{"compound": "ordered NaTa0.5Nb0.5O3", "space_group": "C2", "method": "HSE06@PBE", "theoretical band gap [eV]": 5.83}
{"compound": "zinc-blende SnC", "space_group": "F-43m", "method": "DFT-LDA", "theoretical band gap [eV]": 0.98}
{"compound": "ordered Li0.8Na0.2F", "space_group": "I4/mmm", "method": "GGA-PBEsol", "theoretical band gap [eV]": 7.82}
{"compound": "GaAlO3", "space_group": "R32", "system": "+0.5% (0001) biaxial strain", "experimental value": "GaAlO3 (alloy, R-3c): band gap = 6.45 eV (film, XPS energy-loss onset)", "method": "HSE06@PBE", "theoretical band gap [eV]": 5.73}
{"compound": "ScInSe2Te", "system": "2D form", "method": "PW91", "theoretical band gap [eV]": 0.33}
{"compound": "HfWO5", "space_group": "Pmn2_1", "method": "GGA-PBEsol", "theoretical band gap [eV]": 0.81}
{"compound": "NbFeCoSi", "space_group": "F-43m", "system": "+3% uniaxial strain along [110]", "method": "DFT-LDA", "theoretical band gap [eV]": 0.00}
{"compound": "KNi2Se2", "space_group": "I4/mmm", "system": "+1.6% (001) biaxial strain", "experimental value": "unstrained KNi2Se2 (I4/mmm): band gap = 0 eV (metallic, no gap)", "method": "DFT-LDA", "theoretical band gap [eV]": 0.00}
{"compound": "AuS2", "space_group": "Fmmm", "method": "rev-vdW-DF2", "theoretical band gap [eV]": 0.00}
{"compound": "Ca2SnTiO6", "space_group": "Pmm2", "method": "HSE", "theoretical band gap [eV]": 4.24}
{"compound": "rock-salt magnesium sulphide", "method": "GW (G₀W₀@PBE)", "theoretical band gap [eV]": 4.28}
{"compound": "ordered Ge0.75Si0.25O2", "space_group": "C2", "system": "+2% biaxial strain in (001), no Poisson relaxation", "method": "GGA-PBEsol", "theoretical band gap [eV]": 3.75}
{"compound": "PbSi5C6", "space_group": "P3m1", "method": "GGA-PBE", "theoretical band gap [eV]": 0.28}
{"compound": "SbGaNAs", "space_group": "R3m", "method": "GGA-PBE", "theoretical band gap [eV]": 0.00}
{"compound": "titanium monosilicide (TiSi)", "space_group": "Cmmm", "system": "P = 5 GPa", "experimental value": "TiSi (Pnma) at ambient pressure: band gap = 0 eV (metallic, no gap)", "method": "DFT-LDA", "theoretical band gap [eV]": 0.00}
{"compound": "ordered Li0.5Na0.5Cl0.5Br0.5", "space_group": "R3m", "system": "-3% (0001) biaxial strain", "method": "PBE0@PBE", "theoretical band gap [eV]": 6.33}
{"compound": "water (H2O)", "space_group": "P4_2nm", "system": "uniaxial strain ∥ [001]: +2.4%", "experimental value": "unstrained H2O (ice, P63/mmc): optical gap = 7.4 eV (ultraviolet absorption edge)", "method": "GW (G₀W₀@PBE)", "theoretical band gap [eV]": 8.97}
{"compound": "Ga5AlSb6", "space_group": "P3m1", "system": "P = 1.5 GPa", "method": "r2SCAN+rVV10", "theoretical band gap [eV]": 0.64}
{"compound": "ordered Ge0.25Si0.75", "space_group": "P3m1", "method": "PBEsol0", "theoretical band gap [eV]": 1.72}
{"compound": "BP", "space_group": "P-6m2", "system": "-1% biaxial strain in the (0001) plane", "experimental value": "unstrained BP (zinc blende, F-43m): band gap = 2.0 eV", "method": "DFT-LDA", "remark": "doubtful: the k-points may have missed a band edge, or a crossing of bands", "theoretical band gap [eV]": 0.49}
{"compound": "Ti3Ru8Al", "space_group": "R3m", "method": "revPBE", "theoretical band gap [eV]": 0.00}
{"compound": "HfSn2GeO8", "space_group": "Pmmm", "method": "DFT-LDA", "theoretical band gap [eV]": 1.16}
{"compound": "Sr2MgWO6", "space_group": "I4/m", "system": "+2% biaxial strain in the (001) plane", "experimental value": "unstrained Sr2MgWO6 (I4/m): optical gap = 3.6 eV (onset of absorption, approximate)", "method": "DFT-LDA", "theoretical band gap [eV]": 2.90}
{"compound": "BaReO3", "space_group": "P6_3mc", "system": "-2% (0001) biaxial strain", "method": "GGA-PBEsol", "theoretical band gap [eV]": 0.00}